Crystal & Space group & System & Functional & Result & experiment \\
\hline
MoSiO$_{4}$ & No. 141 & NSP calculation & DFT (r2SCAN) & ΔE$_{f}$ -2.18 eV per atom & - \\
LiBi$_{3}$O$_{4}$I$_{2}$ & No. 63 & - & r2SCAN+rVV10 & crystal density 7.68 g/cm3; ΔE vs. competing phases -40 meV atom⁻¹; E$_{coh}$ per atom 3.72 eV per atom & - \\
MnAlSi & No. 129 & - & r2SCAN+rVV10 & average volume per atom 13.8 Å³/atom & - \\
PdPtZn$_{2}$Sb$_{2}$ & No. 115 & - & DFT (r2SCAN) & net magnetization 0.00 μ_B/atom & - \\
HfTaSi & No. 69 & - & DFT (r2SCAN) & net magnetization 0.00 μ_B/atom & - \\
YCu$_{3}$S$_{3}$ & No. 148 & - & hybrid DFT (HSE06) & computed bandgap energy 2.36 eV & YCu3S3 (trigonal, P-3): band gap = 1.78 eV (conductivity) \\
Y2CoAlO6 & P21/c & - & DFT (PBE) & ΔE$_{f}$ -2.78 eV per atom & - \\
KLuTe$_{2}$ & No. 164 & - & hybrid DFT (HSE06) & ΔE$_{f}$ -1.53 eV per atom & - \\
LiBO$_{2}$ & No. 33 & - & hybrid DFT (HSE06) & computed minimum direct energy gap 10.43 eV; crystal density 2.89 g/cm3 & LiBO2 (P21/c): optical gap = 7.56 eV (vacuum-UV transmission cutoff), density = 2.18 g/cm³ \\
Na3NbO4 & C2/m & - & hybrid DFT (HSE06) & average volume per atom 12.2 Å³/atom & volume = 12.16 Å³/atom (20 K, diffraction) \\
VMnNi$_{2}$Sb$_{2}$ & No. 160 & - & r2SCAN+rVV10 & average volume per atom 16.7 Å³/atom & - \\
MgHf$_{3}$OsRh$_{3}$ & No. 129 & - & DFT (PBE) & net magnetization 0.00 μ_B/atom & - \\
CsRbZrF$_{6}$ & No. 156 & - & DFT (r2SCAN) & net magnetization 0.00 μ_B/atom & - \\
Ta$_{4}$C$_{2}$N & No. 194 & - & DFT (r2SCAN) & ΔE$_{f}$ -0.81 eV per atom & - \\
GdCo$_{2}$RuB$_{2}$ & No. 65 & - & DFT (r2SCAN) & net magnetization 0.93 μ_B/atom & - \\
Ta$_{3}$C$_{2}$N & No. 194 & - & DFT (r2SCAN) & net magnetization 0.00 μ_B/atom & - \\